Q: What does BEEF-vdW give for cubic Laves phase Ir2Sc?
A: The formation enthalpy is -0.72 eV atom⁻¹.
As measured, Ir2Sc (Fd-3m) has a formation enthalpy of -198.9 kJ/mol (powder, direct synthesis calorimetry).